Simulation summary

SrAlB2O6 [R-3], at 4 GPa by LDA => volume 10.0 Å³ per atom
Sc₅HfN₆ [C2/m, no. 12] by r²SCAN => energy of formation -2.24 eV per atom
C₉H₄BrN₃S₂ [P2₁/c, no. 14] by r2SCAN+D3(BJ) => volume 13.0 Å³ per atom [measured: volume 13.59 Å³/atom (293 K, diffraction)]
K2PdS2 [Cmc21] by GGA-PBEsol (remark: without LO-TO splitting) => top optical phonon 327 cm⁻¹